Mn3O4 [I41/amd] / r2SCAN meta-GGA / energy of formation: -2.07 eV/atom; vs experiment: formation enthalpy -1386.6 kJ/mol, or -2.053 eV/atom (298 K)
ZnSeO₃ (zinc selenite) [Pbca] / PET-MAD (a learned potential that was trained on r2SCAN), at its own relaxed structure and not DFT's / energy of formation: -1.21 eV/atom; vs experiment: ZnSeO3 (phase not stated): formation enthalpy -155.9 kcal/mol (298 K)
SrCrO4 [P21/c] / MS2 / energy of formation: -2.40 eV/atom; vs experiment: formation enthalpy -1435 kJ/mol (monoclinic)
vacancy-ordered double perovskite Cs2TeBr6 [Fm-3m] / r2SCAN+rVV10 / energy of formation: -1.25 eV/atom
LaVI₅O₁₆ [P2₁/c] / r2SCAN, corrected for spin-orbit coupling / energy of formation: -1.02 eV/atom
monoclinic Fe₄Al₁₃ / optB88-vdW / energy of formation: -0.35 eV/atom
chalcopyrite silver indium telluride / DFT (PBEsol) / energy of formation: -0.22 eV/atom; vs experiment: formation enthalpy -115.1 kJ/mol (powder, 298 K, solid-state EMF at 420-489 K)
InVO₄ (indium vanadate) [Cmcm] / r2SCAN+D4 / energy of formation: -2.32 eV/atom
FeGa₃ (iron trigallide) [P4₂/mnm] / PBE0 / energy of formation: 0.03 eV/atom; vs experiment: formation enthalpy -99.2 kJ/mol (powder, 298 K, direct synthesis calorimetry)
pyrite-type SiAs2 [Pa-3] / revPBE / energy of formation: 0.10 eV/atom; vs experiment: SiAs2 (Pbam): formation enthalpy -11.1 kJ/mol (298 K, direct synthesis drop calorimetry)
GdNi [Cmcm] / vdW-DF2 / energy of formation: -0.55 eV/atom; vs experiment: formation enthalpy -60.6 kJ/mol (powder, direct synthesis calorimetry)
C15 TaCo2 [Fd-3m] / PBE+D3 / energy of formation: -0.25 eV/atom